Calculations on VReB4 [P-6m2] with GGA-PBEsol (remark: without LO-TO splitting) yield a maximum zone-center phonon frequency (no LO-TO splitting) of 781 cm-1.

With PET-OMAD-S (machine-learned potential), we obtain for orthorhombic N<sub>2</sub>NbTa [Pmc2<sub>1</sub>] (remark: without LO-TO splitting) a maximum zone-center phonon frequency (no LO-TO splitting) of 618 cm-1.

Calculations on orthorhombic GeSiW [Ibam] with MACE-MPA-0 (machine-learned potential) (remark: without LO-TO splitting) yield a maximum zone-center phonon frequency (no LO-TO splitting) of 353 cm-1.

With r2SCAN meta-GGA, we obtain for trigonal HgMgTe<sub>3</sub>Zn [P3m1] (remark: without LO-TO splitting) a maximum zone-center phonon frequency (no LO-TO splitting) of 261 cm-1.

With GGA-PBE, we obtain for tetragonal NNbTa [P4/nmm] (remark: without LO-TO splitting) a maximum zone-center phonon frequency (no LO-TO splitting) of 560 cm-1.

Calculations on monoclinic Bi<sub>2</sub>S<sub>6</sub>SbY [Cm] with PET-OMAD-S+D3(BJ) (machine-learned potential) (remark: without LO-TO splitting) yield a maximum zone-center phonon frequency (no LO-TO splitting) of 288 cm-1.

Calculations on monoclinic GeSiTi<sub>2</sub> [C2/m] with PET-MAD-S 1.6 (machine-learned potential) (remark: without LO-TO splitting) yield a maximum zone-center phonon frequency (no LO-TO splitting) of 367 cm-1.

Calculations on monoclinic As<sub>3</sub>Ga<sub>4</sub>InSb<sub>2</sub> [Cm] with PET-OMAD-S (machine-learned potential) (remark: without LO-TO splitting) yield a maximum zone-center phonon frequency (no LO-TO splitting) of 243 cm-1.

Calculations on trigonal CoNiPt [P3m1] with EAM (force field) (remark: without LO-TO splitting) yield a maximum zone-center phonon frequency (no LO-TO splitting) of 278 cm-1.

In experiments on RbC8 (Fddd), the highest zone-centre phonon is 1490 cm⁻¹ (4 K, Raman). Calculations on hexagonal rubidium graphite [P6/mmm] with MACE-MPA-0 (machine-learned potential) (remark: without LO-TO splitting) yield a maximum zone-center phonon frequency (no LO-TO splitting) of 1356 cm-1.

With GGA-PBE, we obtain for TaNbC2 [P-6m2] (remark: without LO-TO splitting) a maximum zone-center phonon frequency (no LO-TO splitting) of 674 cm-1.

Calculations on orthorhombic Fe<sub>2</sub>MnNi<sub>3</sub> [Pmmm] with MEAM (force field) (remark: without LO-TO splitting) yield a maximum zone-center phonon frequency (no LO-TO splitting) of 267 cm-1.

With PET-OMat-S (machine-learned potential), we obtain for monoclinic CN<sub>3</sub>Zr<sub>4</sub> [C2/m] (remark: without LO-TO splitting) a maximum zone-center phonon frequency (no LO-TO splitting) of 579 cm-1.

Calculations on hexagonal LiNa<sub>3</sub>S<sub>4</sub> [P-6m2] with GGA-PBEsol (remark: without LO-TO splitting) yield a maximum zone-center phonon frequency (no LO-TO splitting) of 467 cm-1.

Calculations on monoclinic Cl<sub>4</sub>MgZn [C2/m] with PET-OMat-S+D3(BJ) (machine-learned potential) (remark: without LO-TO splitting) yield a maximum zone-center phonon frequency (no LO-TO splitting) of 356 cm-1.

Calculations on rhombohedral As<sub>4</sub>B<sub>2</sub>Ga<sub>3</sub>Sb [R3m] with GGA-PBE (remark: without LO-TO splitting) yield a maximum zone-center phonon frequency (no LO-TO splitting) of 630 cm-1.

With PET-OMat-S (machine-learned potential), we obtain for rhombohedral Al<sub>4</sub>As<sub>3</sub>GaSb<sub>2</sub> [R3m] (remark: without LO-TO splitting) a maximum zone-center phonon frequency (no LO-TO splitting) of 360 cm-1.

With PET-OMat-S (machine-learned potential), we obtain for RuFe2 [Fmmm] (remark: without LO-TO splitting) a maximum zone-center phonon frequency (no LO-TO splitting) of 281 cm-1.

Calculations on rhombohedral Cd<sub>2</sub>S<sub>3</sub>Se<sub>2</sub>Zn<sub>3</sub> [R3m] with Stillinger-Weber (force field) (remark: without LO-TO splitting) yield a maximum zone-center phonon frequency (no LO-TO splitting) of 445 cm-1.

Calculations on cubic AuNi<sub>2</sub>Sn [Fm-3m] with GGA-PBEsol (remark: without LO-TO splitting) yield a maximum zone-center phonon frequency (no LO-TO splitting) of 200 cm-1.

Calculations on trigonal Ag<sub>2</sub>Li [P-3m1] with GGA-PBE (remark: without LO-TO splitting) yield a maximum zone-center phonon frequency (no LO-TO splitting) of 352 cm-1.

With SevenNet-l3i5+D3(BJ) (machine-learned potential), we obtain for monoclinic GaInSe<sub>2</sub> [Pm] (remark: without LO-TO splitting) a maximum zone-center phonon frequency (no LO-TO splitting) of 261 cm-1.

Calculations on Co3Pd [Imm2] with SevenNet-0 (machine-learned potential) (remark: without LO-TO splitting) yield a maximum zone-center phonon frequency (no LO-TO splitting) of 257 cm-1.

With MACE-MPA-0 (machine-learned potential), we obtain for monoclinic CdMgO<sub>4</sub>Zn<sub>2</sub> [Cm] (remark: without LO-TO splitting) a maximum zone-center phonon frequency (no LO-TO splitting) of 508 cm-1.